1. wurtzite AlN doped with 4.17% B on the cation sites, stress-free, one quasi-random Al46B2N48 cell: r2SCAN+rVV10 (remark: not checked against measurements) unit-cell parameter a 3.082 Å, unit-cell dimension along the c axis 4.940 Å
2. wurtzite AlN with substitutional Hf (8.33% of cations) and substitutional C (8.33% of anions), stress-free, one quasi-random Al44Hf4C4N44 cell: r2SCAN+rVV10 (remark: not checked against measurements) unit-cell parameter a 3.174 Å, unit-cell dimension along the c axis 4.944 Å
3. polar orthorhombic (Pca21) HfO2 with Pr on 6.25% of the cation sites and compensating vacancies on 1.56% of the O sites, stress-free, one quasi-random Hf30Pr2O63 cell: DFT (LDA) (remark: not checked against measurements) unit-cell parameter a 5.208 Å, b-axis lattice constant 5.001 Å, unit-cell dimension along the c axis 5.037 Å
4. AlN:Mg,Ta (25 and 12.5 cat%, respectively), layered hexagonal structure with the layers fixed flat, clamped to the wurtzite phase's (0001) plane at +3% biaxial strain, one quasi-random Al30Mg12Ta6N48 cell: DFT (r2SCAN) (remark: not checked against measurements) unit-cell parameter a 3.318 Å, unit-cell dimension along the c axis 4.339 Å
5. hexagonal Hf-Be compound HfBe2 (#191): DFT-PBEsol (remark: the lattice has imaginary phonons at 295 K in one or more functionals) a-axis lattice constant 3.7601 Å, length of lattice vector c 3.1434 Å; vs experiment: a = 3.783, c = 3.163 Å (AlB2 type, X-ray diffraction)
6. orthorhombic Li-Sn compound Li7Sn2 (#65), axes c < a < b: DFT (r2SCAN) a-axis lattice constant 9.773 Å, cell length b 13.836 Å, length of lattice vector c 4.720 Å; vs experiment: a = 9.8, b = 13.8, c = 4.75 Å (diffraction, on the paper's own axes)
7. zinc blende Al0.75Sc0.25N with Hf on 12.5% of the cation sites and compensating vacancies on 4.17% of the cation sites, stress-free, one quasi-random Al28Sc12Hf6N48 cell: DFT (r2SCAN) (remark: not checked against measurements) unit-cell parameter a 4.585 Å
8. rutile polymorph of TiO2, (100) film at +3% biaxial strain, space group Pnn2, the ideal rutile cell's axes: DFT (LDA) (remark: not checked against measurements) cell parameter a 4.395 Å, b-axis length 4.688 Å, length of lattice vector c 3.007 Å, cell volume divided by the number of formula units 30.97 Å³